Simulation summary

Crystal; Space group; Case; Functional; Mean atomic volume [Å³ per atom]; experiment
Hf3MoSe5Te3; No. 156; -; r²SCAN+rVV10; 25.8; -
ScInS2; P63/mmc; -1.5% biaxial strain in the (0001) plane; r2SCAN meta-GGA; 22.0; -
NbRuSi2; P4/nmm; -; PET-OMat-S (machine-learned potential); 15.2; -
reidite (zirconium(IV) silicate); -; biaxial ε∥ = +1.6%, (001) plane; PET-OMAD-S+D3(BJ) (machine-learned potential); 9.8; unstrained ZrSiO4 (I41/a): volume = 9.81 Å³/atom (diffraction)
TaOI3; C2/m; -; HSE06+D3(BJ); 29.5; -
HfGa3; Fmmm; -; r2SCAN meta-GGA; 16.8; HfGa3 (I4/mmm): volume = 17.01 Å³/atom (diffraction)
Y2Au3Si; No. 166; -; PET-OMat-S (machine-learned potential); 20.3; -
CsZnAs; P63/mmc; -; PET-OMat-S (machine-learned potential); 32.1; -